First-principles data

We ran r2SCAN on the (110) facet of In$_{2}$O$_{6}$Te (space group P4$_{2}$/mnm, no. 136) and found that its surface energy is 1.3 J/m2.
We ran a learned potential, Reuss's bound at 300 K, on a structure that the potential relaxed and DFT didn't on AgAlO$_{2}$ (silver aluminum oxide) (space group R$\bar{3}$m, no. 166) and found that its Reuss bulk modulus at 300 K by a learned potential is 168.4 GPa.
When As$_{4}$Ga$_{2}$SiZn (space group I$\bar{4}$, no. 82) is calculated with r2SCAN, the shear modulus is 48 GPa and the Young's modulus is 118 GPa.
We ran r2SCAN on intermetallic OsSn$_{2}$ (space group Cmce, no. 64) and found that its density is 11.33 g/cm³, its energy above competing phases is 208 meV/atom, its cohesive energy is 4.67 eV/atom and its states at Fermi level is 0.07 per eV per atom.
We ran r2SCAN on intermetallic Fe$_{3}$Pt (space group Immm, no. 71) and found that its largest atomic moment is 3.01 μB, its magnetisation is 2.08 T, its size of the spin polarisation at Fermi level is 63 % and its lead of parallel spins over the best other order is 166 meV per magnetic atom. In the lab, Fe3Pt (Cu3Au (L1_2) type, ordered, Pm-3m) shows a saturation moment per atom of 2.2 μB (extrapolated to 0 K, magnetization). In the lab, Fe3Pt (Pm-3m) shows an ordered moment of 2.7 μB (for Fe).
We ran phonons alone in r²SCAN, at 300 K on Ca$_{3}$N (calcium nitride) (space group R$\bar{3}$c, no. 167) (spin-orbit: if heavy) and found that its phonon-limited resistivity at 300 K in r2SCAN, with any correction for spin-orbit coupling is 13.86 μΩ cm and its mean free path of electrons at 300 K in r2SCAN, with any correction for spin-orbit coupling is 18.0 nm.
When FGaKO$_{4}$P (space group Pna2$_{1}$, no. 33) is calculated with r2SCAN, the free path beyond which half of the heat is carried at 300 K by the Boltzmann equation in r2SCAN is 27.0 nm, the mean lattice thermal conductivity with one isotope of each element at 300 K by the Boltzmann equation in r2SCAN is 1.84 W/(m K) and the share of the heat-carrying phonons' scattering that is by four-phonon collisions at 300 K by the Boltzmann equation in r2SCAN is 11.5 %.
We ran r²SCAN+U on Nb$_{3}$V$_{5}$O$_{20}$ (niobium vanadium oxide) (space group P1, no. 1) and found that its formation energy is -2.6 eV/atom.
When Dy$_{3}$YO$_{6}$ (dysprosium yttrium oxide) (space group Ia$\bar{3}$, no. 206) is calculated with HSE06 (remark: 4f moments left out), the net magnetic moment is 0.0 μB/atom.
When TiV$_{3}$O$_{8}$ (titanium vanadium oxide) (space group P1, no. 1) is calculated with Boltzmann equation in r²SCAN+U (remark: without scattering by spins), the ratio of the best direction's lattice thermal conductivity to the worst's at 300 K by the Boltzmann equation in r2SCAN+U is 1.31, the lattice thermal conductivity in its worst direction at 300 K by the Boltzmann equation in r2SCAN+U is 6.25 W/(m K), the mean lattice thermal conductivity at 300 K by the Boltzmann equation in r2SCAN+U is 7.05 W/(m K) and the mean lattice thermal conductivity in r2SCAN+U at 300 K in grains of 50 nm is 4.2 W/(m K).
We ran Boltzmann equation in PET-MAD, on a structure that the potential relaxed and DFT didn't on Au$_{3}$GaO$_{6}$ (gold gallium oxide) (space group C2/m, no. 12) (temperature: 300) and found that its share of the lattice thermal conductivity that is tunnelling between modes at 300 K by the Boltzmann equation in a learned potential is 1.56 %, its share of the heat-carrying phonons' scattering that is by four-phonon collisions at 300 K by the Boltzmann equation in a learned potential is 7.1 %, its free path beyond which half of the heat is carried at 300 K by the Boltzmann equation in a learned potential is 47.2 nm, its lattice thermal conductivity along a at 300 K by the Boltzmann equation in a learned potential is 15.24 W/(m K), its lattice thermal conductivity along b at 300 K by the Boltzmann equation in a learned potential is 16.75 W/(m K) and its lattice thermal conductivity along c at 300 K by the Boltzmann equation in a learned potential is 12.14 W/(m K).
We ran r²SCAN+rVV10 on CdGa$_{4}$Bi$_{4}$S (cadmium gallium bismuth sulfide) (space group R3m, no. 160) and found that its shear modulus is 23 GPa and its Young's modulus is 60 GPa.
We ran r2SCAN on WRe$_{3}$C$_{2}$ (tungsten rhenium carbide) (space group P$\bar{6}$m2, no. 187) and found that its spin polarisation of the current, negative for the minority spin is 0.00 %, its lowest plasma frequency of any direction is 3.39 eV, its highest plasma frequency of any direction is 4.26 eV, its resistivity times mean free path is 18.2 10⁻¹⁶ Ω m², its resistivity times mean free path, along the best axis is 16.2 10⁻¹⁶ Ω m² and its resistivity times mean free path, along the worst axis is 24.1 10⁻¹⁶ Ω m².
We ran HSE06 on tetragonal BaC2 (space group I4/mmm) and found that its calculated band gap is 2.8 eV.
We ran HSE06 on Be$_{6}$O$_{8}$Si (space group Cmc2$_{1}$, no. 36) and found that its calculated band gap is 8.7 eV.
When AlCrZr$_{12}$N$_{16}$ (aluminum chromium zirconium nitride) (space group P4/mmm, no. 123) is calculated with r2SCAN, the least plasma energy over polarisations is 4.77 eV, the ratio of the second-greatest to the greatest of the three principal plasma energies is 1, the share of sunlight that a flat surface absorbs is 47 %, the transmittance of daylight through a film 200 nm thick is 6 %, the plasmonic quality −ε1/ε2 at 555 nm is 0.00 and the reflectance at 555 nm is 10 %.
We ran r²SCAN+rVV10 on Na$_{2}$BaTe (sodium barium telluride) (space group I4/mmm, no. 139) and found that its density is 3.11 g/cm³, its energy above competing phases is 89 meV/atom, its cohesive energy is 2.72 eV/atom and its states at Fermi level is 0.27 per eV per atom.
When ScTeBr (space group Pmmn) (carriers: electrons) is calculated with a model fitted to full electron-phonon transport (PBEsol, on bands fitted to HSE06's, with spin-orbit coupling), the peak power factor with electrons is 4 μW/(cm K²).
When Pd2MoO4 (space group C2/c) is calculated with r2SCAN, the volume is 12 Å³/atom.
We ran r²SCAN+rVV10 on K3C4S (space group R-3m) and found that its net magnetic moment is 0.0 μB/atom.
When CdSe$_{4}$SiZn (space group I$\bar{4}$, no. 82) is calculated with TASK, the calculated excess of the least direct gap over the band gap in TASK is 0.00 eV.
When La$_{6}$Mg$_{23}$Si (lanthanum magnesium silicide) (space group Fm$\bar{3}$m, no. 225) is calculated with r2SCAN, the volume is 26 Å³/atom.
We ran r²SCAN+rVV10 on CsDySb2Te5 (space group Pnma) and found that its shear modulus is 15 GPa and its Young's modulus is 38 GPa.
When Co$_{2}$Be$_{2}$B (cobalt beryllium boride) (space group P$\bar{3}$m1, no. 164) is calculated with PBEsol, the formation energy is 0.0 eV/atom.
When KCaVO$_{4}$ (potassium calcium vanadium oxide) (space group P$\bar{1}$, no. 2) is calculated with HSE06, the calculated least direct gap is 5.70 eV, the density is 2.72 g/cm³ and the energy above competing phases is 24 meV/atom.
When intermetallic LiAu$_{2}$ (space group R$\bar{3}$m, no. 166) is calculated with r2SCAN, the formation energy is -0.3 eV/atom.
When C$_{3}$In$_{2}$Te$_{3}$ (space group P$\bar{3}$m1, no. 164) is calculated with r²SCAN+rVV10, the density is 5.40 g/cm³, the energy above competing phases is 34 meV/atom and the cohesive energy is 4.72 eV/atom.
We ran r2SCAN on the (110) facet of intermetallic Sc$_{2}$TcNi (space group P4/mmm, no. 123) and found that its work function is 3.9 eV.
We ran HSE06 on ZnPbP$_{8}$ (zinc lead phosphide) (space group P2$_{1}$/m, no. 11) and found that its calculated least direct gap is 0.59 eV.
We ran r2SCAN on SrMo$_{4}$O$_{8}$ (strontium molybdenum oxide) (space group P$\bar{1}$, no. 2) and found that its net magnetic moment is 0.0 μB/atom.
When Li2Ga3AlAs2Te4 (space group Cm) is calculated with r2SCAN, the electronic permittivity by r2SCAN is 8.53.
When InCrO3 (space group R-3) (temperature: 300) is calculated with r2SCAN, the share of the heat-carrying phonons' scattering that is by four-phonon collisions at 300 K by the Boltzmann equation in r2SCAN is 3.0 % and the free path beyond which half of the heat is carried at 300 K by the Boltzmann equation in r2SCAN is 130.1 nm.